DFT (PBEsol) predicts that Y₅Si₂O₁₂ (No. 12) has a cell volume per atom of 12.0 Å³/atom.
r²SCAN+D4 predicts that rubidium silicide (No. 156) has a N(E) within ~0.2 eV of EF of 0.342 states/eV per atom.
optB86b-vdW predicts that RuO2 (P42/mnm) (+1.5% uniaxial strain along [100], other dimensions held) has a calculated E_gap of 0.00 eV. Experimentally, unstrained RuO2 (rutile, P42/mnm) has a band gap of 0 eV (metallic, no gap).
hybrid DFT (HSE06) predicts that Ag2HgSiOTe3 (Cm) has a calculated E_gap of 1.07 eV.
LAK gives GaIn3Sb3As (Pmm2) a cell volume per atom of 33.9 Å³/atom.
DFT (r2SCAN) predicts that the Ag-Au-Sn compound AgAu₄Sn (No. 216) has a cell volume per atom of 19.8 Å³/atom.
hybrid DFT (HSE06) gives ordered Na₀.₅Li₀.₅BeP (No. 164) a calculated E_gap of 2.25 eV.
WC predicts that Y₃LiNiCuAl₃ (No. 174) has a N(E) within ~0.2 eV of EF of 0.862 states/eV per atom.
DFT (r2SCAN) gives ilmenite nickel titanium oxide (No. 148) (+3% uniaxial strain along [1-100]) (remark: not the ground state) a cell volume per atom of 10.1 Å³/atom. In experiments on unstrained NiTiO3 (R-3), the volume is 10.08 Å³/atom (diffraction).
DFT (PBEsol) gives kotulskite (palladium monotelluride) (No. 194) (+2.4% uniaxial strain along [1-100]) (remark: doubtful) a mean carrier speed at the Fermi energy of 5.802 10⁵ m/s.
DFT (PBEsol) predicts that the Sc-Y-Pt compound ScYPt₂ (No. 123) has a ΔEf of -1.18 eV atom⁻¹.
hybrid DFT (HSE06) predicts that B₂NP (No. 160) (+1.5% biaxial strain in the (10-10) plane) has a calculated E_gap of 0.87 eV.